DFT results

Formula; Symmetry; System; Functional; V/N [Å³/atom]; experiment
Nb2CuBe2; P4/mbm; -; r²SCAN; 13; -
rhombohedral Ca2MgAl3; R-3m, No. 166; -; r²SCAN; 23; -
tetragonal ScZrCuZn; P4mm, No. 99; -; r²SCAN; 18; -
monoclinic Cs3InGa2S6; C2/c, No. 15; -; r²SCAN+rVV10; 31; -
tetragonal KAgAl2Cl8; I-4, No. 82; -; r²SCAN+rVV10; 25; -
tetragonal Li2LaP2; I4/mmm, No. 139; -; r²SCAN; 18; -
LiCu5Be(BF4)F12; P1; -; r²SCAN+rVV10; 11; -
cubic Sr4SiAs4; P-43m, No. 215; spin-paired calculation; r²SCAN+rVV10; 28; -
tetragonal NaMnBeGe2; P4/nmm, No. 129; -; r²SCAN; 17; -
monoclinic ordered CrSe0.5S0.5; C2, No. 5; -; r²SCAN; 18; -
tetragonal MgGa2Te4; P-42m, No. 111; -; r²SCAN+rVV10; 32; -
Zr2Ni3Si4; Cmce; -; r²SCAN; 14; -
Li2Mg4S5; P-3m1; -; r²SCAN; 17; -
RbTl3(TeO3)2; C2; -; r²SCAN+rVV10; 20; -
orthorhombic SiSeS; I2_12_12_1, No. 24; -; r²SCAN+rVV10; 24; -
C2Se2Cl4; C2/m; -; r²SCAN+D4; 28; -
ZnBeB2O5; P21/c; -; r²SCAN; 9; -
cubic CuAu2Zn; Fm-3m, No. 225; -; r²SCAN; 15; -
tetragonal Sn2Ta2O7; I4_1md, No. 109; -; r²SCAN; 14; Sn2Ta2O7 (Fd-3m): volume = 13.08 Å³/atom (diffraction)
tetragonal KInSe2; I-42d, No. 122; -; r²SCAN+rVV10; 32; KInSe2 (C2/c): volume = 31.17 Å³/atom (diffraction)
monoclinic Li2Mg2TeO6; C2/m, No. 12; -; r²SCAN; 10; -
hexagonal ZrOsSn; P-62m, No. 189; -; r²SCAN; 19; -
tetragonal Y2AlGe2; P4/mbm, No. 127; -; r²SCAN; 21; -
HfTiF8; Cmmm; -; rev-vdW-DF2; 13; -
monoclinic CaSeBr; P2_1/c, No. 14; -; vdW-DF-cx; 25; -
monoclinic Li3V2OF7; Cm, No. 8; -; r²SCAN+U; 11; -
monoclinic K4ZnO3; C2/m, No. 12; -; r²SCAN; 21; -
trigonal Ti2NbGaB4; P3m1, No. 156; -; GGA-PBE; 11; -
Rb2At6IBr; P1; -; r²SCAN+rVV10; 46; -
cubic CsNaHfF6; F-43m, No. 216; -; r²SCAN; 19; -
trigonal Rb2Pt2Sn; P-3m1, No. 164; -; r²SCAN; 40; -
cubic TiRh7; Fm-3m, No. 225; -; GGA-PBEsol; 14; -